DFT results

[vdW-DF2] AgAl₂Ni (R3m): volume = 16.2 Å³/atom
[LDA] Hf₂Pt₃ (I4/mmm): density of states within about 0.2 eV of the Fermi level = 0.440 states/eV per atom
[r2SCAN] TaAsO5 (P4/nmm), -1.2% uniaxial strain along [110] (remark: without LO-TO splitting): top optical phonon = 1024 cm-1
[r2SCAN] fcc elemental lead: volume = 31.2 Å³/atom; vs lab value: volume = 30.33 Å³/atom (diffraction)
[r2SCAN] C₄CaCdN₄S₄ (C2) (remark: doubtful: two programs disagree under PBEsol): hole mass (harmonic mean over directions) = 4.278 m_e
[r2SCAN] As₆GeHf₄Pb (I4̄2m): lowest optical phonon at the zone centre (negative if imaginary) = 57.11 cm⁻¹
[PBEsol] RbScF2BrCl (I4/mmm): longitudinal speed of sound in a polycrystal = 4.632 km/s, transverse speed of sound in a polycrystal = 2.534 km/s, elastic Debye temperature = 292.4 K
[HSEsol] CaAu2Se2 (P-3m1): volume = 23.3 Å³/atom